Crystal, Symmetry, Case, experiment, Method, Remark, Result
NbVO5, Cm, -1.5% biaxial strain in the (001) plane, -, PET-OMAD-S (machine-learned potential), -, total energy per atom referenced to zero strain 6.004 meV/atom; mean in-plane stress (negative in compression) -4.733 GPa
B2 NiAl, Pm-3m, +0.8% biaxial strain in the (111) plane, unstrained NiAl (Pm-3m): volume 11.96 Å³/atom (diffraction), GGA-PBEsol, -, V/N 11.9 Å^3/atom
39R-SiC, -, "(11-20) biaxial strain, ε∥ = +3%, ε⊥ = 0", -, MACE-MPA-0 (machine-learned potential), -, total energy per atom referenced to zero strain 31.30 meV/atom; mean in-plane stress (negative in compression) 14.92 GPa
SnO, -, "freestanding sheet, uniaxial ΔL/L0 = +0.8% along the in-plane direction orthogonal to a shortest lattice vector", -, GGA-PBEsol, -, valence band maximum below the vacuum level 5.51 eV
Ca3NAs, Pnma, "+1.5% biaxial strain in the (010) plane, other dimensions held", -, PBE0@PBE, -, calculated min. direct gap 2.620 eV
Mo2CuNiAl8, "P4/mmm, no. 123", (100)-plane biaxial strain: -3.6%, -, r²SCAN, -, density of electronic states g(E) within roughly 0.4 eV on either side of the Fermi level 0.197 states/eV per atom; total energy per atom referenced to zero strain 31.58 meV/atom; mean in-plane stress (negative in compression) -8.369 GPa
MoB2, P63/mmc, -, MoB2 (P6/mmm): volume 8.14 Å³/atom (diffraction), GGA-PBEsol, -, V/N 9.0 Å^3/atom
MoAsF, R3m, "+2.25% uniaxial strain along [1-100], other dimensions held", -, HSE, -, calculated VBM–CBM gap 1.85 eV
Cd5S3Te2, I-4m2, -, -, PET-OMat-S (machine-learned potential), -, formation energy from the elements -0.55 eV per atom
AgIn, "P-6m2, no. 187", "uniaxial ε_[11-20] = +2.25%, ε⊥ = 0", -, RPBE, -, softest optical mode frequency at q = 0 (negative if unstable) 57.13 cm-1
W2MoS4Se2, "Cm, no. 8", -, -, PBE+D3(BJ), -, formation energy from the elements -0.84 eV per atom
monoclinic LiBO2, -, -, formation enthalpy -246.7 kcal/mol (298 K), WC, doubtful: it includes the strain energy of another functional's geometry, formation energy from the elements -2.40 eV per atom
B1 NaF, -, -, "volume 12.44 Å³/atom (303 K, diffraction)", rSCAN, -, V/N 12.1 Å^3/atom
YOI, "P4/nmm, no. 129", -, -, optB88-vdW, -, V/N 24.0 Å^3/atom
KScTi2O6, "Amm2, no. 38", -, -, r²SCAN, -, hole eff. mass (directional harmonic avg.) 1.690 m₀
InGaS3, C2/m, -, -, GGA-PBEsol, -, formation energy from the elements -0.52 eV per atom